Simulation summary

formula	space group	case	theory	remark	result	lab value
FeTh2S5	C2/c	ferromagnetic	HSE	-	largest spin moment on one atom 3.541 μB	-
Mn3TeO6	R-3	+2% biaxial strain in the (0001) plane	PBE+U	not the ground state	largest spin moment on one atom 4.529 μB	-
sodium manganese(III) oxide (NaMnO2)	P-1	+1% [001] uniaxial strain, lateral dimensions fixed	GGA-PBE	-	largest spin moment on one atom 3.069 μB; energy relative to the unstrained cell 0.605 meV/atom; uniaxial stress, positive in tension 1.674 GPa	unstrained NaMnO2 (P-1): ordered moment 2.92 μB (for Mn, neutron powder diffraction)
Ta4Cr4Si7	I4/mmm	-	GGA-PBE	-	largest spin moment on one atom 0.000 μB	-
VAsCl	Amm2	ε_biax = -3% in the (100) plane	PBE+D3(BJ)	doubtful	largest spin moment on one atom 0.519 μB	-
Cr3Hf2Si	P6_3/mmc	-	GGA-PBE	-	largest spin moment on one atom 0.000 μB	-
VFe6AgO12	P-1	-	r²SCAN	-	largest spin moment on one atom 4.020 μB	-
Cr4NiMgO8	F-43m	ε_biax = +3.6% in the (111) plane	HSE	-	largest spin moment on one atom 2.941 μB	-
AlFeLa2O6	R-3	ε_biax = +1.5% in the (0001) plane	r²SCAN+rVV10	not the ground state	largest spin moment on one atom 3.944 μB	-
Co3MgO4	Amm2	-	r²SCAN	not the ground state	largest spin moment on one atom 2.642 μB	-
Ga6NiGd4Si6	Im-3m	-	PBE+U	-	largest spin moment on one atom 6.910 μB	-
Pb3CoSb	P4_2/mnm	-	GGA-PBE	-	largest spin moment on one atom 0.000 μB	-
Zn9Cr2Si3	P-3m1	-	GGA-PBE	-	largest spin moment on one atom 0.000 μB	-
Sb2RuFeO6	C2/m	pressure: 20 GPa	GGA-PBEsol	doubtful	largest spin moment on one atom 1.796 μB	-
MnCdCl4	-	ultrathin sheet, +2% in-plane uniaxial strain perpendicular to the shortest lattice vector	GGA-PBE	-	largest spin moment on one atom 4.462 μB; energy relative to the unstrained cell 1.378 meV/atom; uniaxial stress, positive in tension 0.543 N/m	-
MgMnCl2Br2	C2/m	-	DFT-LDA	-	largest spin moment on one atom 4.404 μB	-
AlFeCrSb	P2_1	uniaxially strained by +2% along [001]	optB86b-vdW	-	largest spin moment on one atom 2.194 μB	-
CrNaSe2	R-3m	ε_biax = +2% in the (0001) plane	PW91	-	largest spin moment on one atom 3.332 μB; energy relative to the unstrained cell 5.630 meV/atom; mean in-plane stress, positive in tension 2.058 GPa	unstrained CrNaSe2 (R-3m): ordered moment 2.3 μB (for Cr, neutron diffraction)
Zn5CuO6	Cm	-	BLYP	-	largest spin moment on one atom 0.000 μB	-
manganese ditelluride (MnTe2)	P6_3/mmc	-	HSE	-	largest spin moment on one atom 3.840 μB	MnTe2 (cubic, Pa-3): ordered moment 5 μB (for Mn, 4.2 K)
V3Ba2KO10	P4/mmm	-	PBE+U	-	largest spin moment on one atom 0.000 μB	-
SrCo2As2O8	P-1	-	PBE+U	-	largest spin moment on one atom 2.720 μB	-
Co3GdGe2	P-62m	-	PBE+U	-	largest spin moment on one atom 6.910 μB	-
NiMnP2S6	-	ultrathin sheet, +2% uniaxial strain along the shortest lattice vector, other dimensions fixed	GGA-PBE	-	largest spin moment on one atom 4.308 μB; energy relative to the unstrained cell 2.498 meV/atom; uniaxial stress, positive in tension 1.350 N/m	-